First-principles data

Calculations on ordered Mg₀.₅Cd₀.₅SnPAs in P1, no. 1 (uniaxially strained by +3% along [100]) with HSE06 yield an average volume per atom of 26.8 A^3/atom.

With r2SCAN, we obtain for AgAuIn₄ in P4/mmm, no. 123 a resistivity ρ at 300 K of 8.8 uOhm cm.

With r2SCAN, we obtain for TlMnF₆ in R-3, no. 148 (remark: doubtful: two programs disagree under PBEsol) a highest spin magnetic moment among all atomic sites of 3.412 Bohr magnetons.

Calculations on ZrS2 in Fd-3m with PET-OMat-S (machine-learned potential) yield an average lattice thermal conductivity at 300 K of 4.029 W/(m K) and a directionally averaged lattice thermal conductivity at 300 K without isotope scattering of 4.074 W/(m K). Experimentally, ZrS2 (P-3m1) has a thermal conductivity of 2.22 W/(m K).

Calculations on Sc2HfS4 in Cmmm with SevenNet-0 (machine-learned potential) (remark: without LO-TO splitting) yield a highest Γ-point phonon frequency of 317 cm^-1.

With r2SCAN, we obtain for BeCu₂Cl₄ in I-42m, no. 121 (P = 16 GPa) (remark: without LO-TO splitting) a highest Γ-point phonon frequency of 628 cm^-1.

Calculations on zinc blende GaN in F-43m, no. 216 with PBEsol yield an average volume per atom of 11.4 A^3/atom. In experiments on GaN (P63mc), the volume is 11.52 Å³/atom (diffraction).

Calculations on ordered Mg₀.₆Zn₀.₄O in C2/m, no. 12 with HSE06 yield a frequency of the lowest Γ-point optical mode (negative values denote imaginary frequencies) of 139.9 cm^-1.

Calculations on In5N4P in R3m with GFN1-xTB (tight binding) yield a frequency of the lowest Γ-point optical mode (negative values denote imaginary frequencies) of 32.48 cm^-1.

Calculations on A15 Mo₃Al with HSE06 yield an average volume per atom of 14.9 A^3/atom.

Calculations on Ti₂PtPdIn₂ in P-6m2, no. 187 with r2SCAN yield a formation energy of -0.58 eV atom⁻¹.

With HSE06+D3(BJ), we obtain for Ta3NbTe8 in R-3m a frequency of the lowest Γ-point optical mode (negative values denote imaginary frequencies) of 73.80 cm^-1.

With PBEsol, we obtain for GdAu₂Si₂ in I4/mmm, no. 139 an average volume per atom of 18.1 A^3/atom. In the lab, GdAu2Si2 (I4/mmm) shows a volume of 18.30 Å³/atom (diffraction).

With r2SCAN, we obtain for Mn₃FeB₄ in Pm, no. 6 a magnetization M of 1.03 Bohr magnetons per atom.

With MACE-MPA-0+D3(BJ) (machine-learned potential), we obtain for TlIn₃H₄O₄ in P1, no. 1 a frequency of the lowest Γ-point optical mode (negative values denote imaginary frequencies) of 32.93 cm^-1.

Calculations on TaWS₂Se₂ in P3m1, no. 156 (biaxially strained by +2% in the (0001) plane) with rVV10 yield a computed electronic band gap of 0.00 eV.

Calculations on Na₂TiTeO₆ in R3, no. 146 (biaxially strained by -2.4% in the (0001) plane) with PBEsol (remark: without LO-TO splitting) yield a highest Γ-point phonon frequency of 699 cm^-1.

Calculations on ordered Cd₀.₅Mg₀.₅S₀.₇₅Se₀.₂₅ in Pmm2, no. 25 (P = 1 GPa) with r2SCAN yield a longest Se–neighbour distance in the first coordination sphere of 2.621 Å and a relative change in volume ΔV/V0 of -1.661 %.

Calculations on ordered YTe₀.₅Se₀.₅ in R3m, no. 160 (uniaxially strained by -1.5% along [11-20]) with LDA yield a N(E) within ~0.2 eV of EF of 0.208 states/eV per atom.

With revPBE0, we obtain for CuNiGe₃O₈ in Cm, no. 8 a magnetization M of 0.23 Bohr magnetons per atom.

Calculations on Y₂O₂Te in I4/mmm, no. 139 (P = 5 GPa) with LDA yield a computed min. direct gap of 2.260 eV.

Calculations on TaW2S2Se4 in P3m1 with optB88-vdW yield a N(E) within ~0.2 eV of EF of 0.477 states/eV per atom.

With r2SCAN, we obtain for AsSAt in P21/m a frequency of the lowest Γ-point optical mode (negative values denote imaginary frequencies) of -63.32 cm^-1, a direction-averaged optical dielectric constant of 10.60 and a polarization-averaged long-wavelength refractive index of 3.256.

Calculations on Ca₃LaPd₂Zn₄ in C2, no. 5 with PBEsol yield a D_calc of 5.687 g/cm^3, an average nearest-neighbor distance of 2.734 Å, a lattice parameter along the a axis of 6.811 Å, a lattice constant b of 9.245 Å, a unit-cell parameter c of 6.818 Å and a conventional-cell β of 93.77 degrees.